First-principles data

Pt3NiSi4 (space group No. 26), +0.75% biaxial strain in the (001) plane / GGA-PBE / unit cell dimension a 3.584 Å / cell parameter along the b axis 11.98 Å / cell parameter along the c axis 5.486 Å / crystallographic density Dx 10.67 g cm⁻³ / mean NN distance 2.397 Å / minimum first-shell distance around Ni 2.371 Å
elemental bismuth (space group No. 225) / GGA-PBE / V/N 31.9 Å³/atom; vs lab value: Bi (R-3m): volume 35.38 Å³/atom (diffraction)
AuCuSn2 (space group P-3m1), +3.6% uniaxial strain along [0001], other dimensions held / PBEsol+SOC / mean density of states in a window of roughly ±0.2 eV centred on EF 0.337 states/eV per atom / mean Fermi speed 10.93 10⁵ m/s
SnHfO2S (space group No. 123), at 6 GPa / r²SCAN / unit cell dimension a 4.027 Å / cell parameter along the c axis 5.043 Å / crystallographic density Dx 7.335 g cm⁻³ / mean NN distance 2.282 Å / minimum first-shell distance around S 2.521 Å / maximum first-shell bond length around sulfur 2.848 Å
AgS (space group No. 15), -2.4% biaxial strain in the (001) plane, other dimensions held / DFT-LDA / mean density of states in a window of roughly ±0.2 eV centred on EF 0.401 states/eV per atom / mean Fermi speed 5.828 10⁵ m/s / E_strained − E_unstrained 10.54 meV atom⁻¹ / average in-plane stress (tensile positive) -3.999 GPa
ordered Mg0.6Zn0.4O (space group No. 166), at 4 GPa / GGA-PBE / unit cell dimension a 3.006 Å / cell parameter along the c axis 36.80 Å / crystallographic density Dx 4.907 g cm⁻³ / mean NN distance 2.118 Å / minimum first-shell distance around Mg 2.101 Å / maximum first-shell bond length around magnesium 2.119 Å
barium aluminum tantalate (space group No. 225), started as C2/m / GGA-PBEsol / incompressibility 176 GPa
Y2AlGaO6 (space group No. 146) / GGA-PBEsol / E_form -2.96 eV per atom